Calculated properties

crystal, space group, case, functional, result, observed
Na₁₇Li₃H₂(CH₃)₂(CN₂)₈, P1, -, hybrid DFT (HSE06), calculated smallest valence-to-conduction band separation at the same k-point 4.97 eV, -
Ni3Sn2Si2, P21/m, -, DFT (r2SCAN), magnetic moment per atom 0.00 Bohr magnetons per atom, -
LaYbYHfSe₆, R3, -, DFT (r2SCAN), incompressibility 61 GPa, -
Sr₃Be₂ZnSi₃ (strontium beryllium zinc silicide), Cmcm, (334) surface, DFT (r2SCAN), electron work function 3.29 eV, -
Lu₅Co₆Ni₅ intermetallic, R-3m, -, DFT (r2SCAN), mean atomic volume 14.3 Å3/atom, -
K₂CdSiO₄, I-4, -, DFT (r2SCAN), modulus of rigidity (G) 19.7 GPa; Young's modulus E 53.2 GPa, -
Ti2AsH, Cmcm, (130) surface, DFT (r2SCAN), OH adsorption energy (r2SCAN) -1.85 eV; E_ads(Cl) from r2SCAN -2.24 eV; ΔE(Cl*) − ΔE(OH*) computed with r2SCAN -0.38 eV, -
PbI₂ (lead iodide), Ibam, -, HSE06+D3, mean atomic volume 39.0 Å3/atom, PbI2 (R-3m): volume = 41.84 Å³/atom (diffraction)
TiTa2WP4, Pmm2, -, DFT (r2SCAN), density ρ 9.76 g/cc; energy relative to competing phases 29 meV/atom; cohesive energy 6.19 eV atom⁻¹; total DOS at the Fermi energy 0.11 per eV per atom, -
ZnGa2AlGeN5, P1, -, DFT (r2SCAN), density ρ 5.57 g/cc; energy relative to competing phases 35 meV/atom; cohesive energy 4.54 eV atom⁻¹, -
Sr₈SiTe₅Br₂, I4/mmm, -, hybrid DFT (HSE06), calculated band gap with SOC 0.50 eV, -
K₁₅CuSi₁₆O₁₆N₁₆, P1, NSP calculation, DFT (r2SCAN), formation energy from the elements -1.83 eV atom⁻¹, -